* intermetallic Ca2Au3Ga2 in Cmcm, #63: r²SCAN calculated electronic band gap 0.00 eV
* Y3Cu3Sb4 (yttrium copper antimonide) in I-43d, #220: r²SCAN0 calculated electronic band gap 1.27 eV
* Sc4Ga2O in I4/mmm: HSE calculated electronic band gap 0.00 eV
* NdAsO4 in I41/a: DD-r²SCANH (remark: 4f levels left out) calculated electronic band gap 7.62 eV
* Na25Bi3O18 in P-3: r²SCAN+rVV10 calculated electronic band gap 1.08 eV
* beta-cadmium oxalate: HSE calculated electronic band gap 5.09 eV
* stibnite Sb2S3 in Pnma: r²SCAN+rVV10 calculated electronic band gap 1.47 eV [experimental value: band gap = 1.7 eV (orthorhombic stibnite, single crystal, optical absorption)]
* Sc3SbTe2 in P-3m1, #164: r²SCAN+rVV10 calculated electronic band gap 0.00 eV
* KCu4Se3 (potassium copper selenide) in P4/mmm, #123: GGA-PBEsol calculated electronic band gap 0.00 eV [experimental value: band gap = 0 eV (metallic, no gap)]
* CaNb3O6 (calcium niobium oxide) in Immm, #71: r²SCAN+rVV10 calculated electronic band gap 0.15 eV
* intermetallic MgMnPd6 in I4mm, #107: r²SCAN calculated electronic band gap 0.00 eV
* CdAlSbTe in Pmm2, #25: HSE calculated electronic band gap 0.96 eV
* Zn(OH)Cl in P63mc, #186: HSE06+D3 calculated electronic band gap 4.45 eV
* MgBeTe2 (magnesium beryllium telluride) in I-42d, #122: r²SCAN+rVV10 calculated electronic band gap 2.47 eV
* BaCaV2O7 (barium calcium vanadium oxide) in Pnma, #62: r²SCAN+U calculated electronic band gap 3.66 eV
* Bi2ScSe4Cl in C2/m, #12: HSE calculated electronic band gap 1.80 eV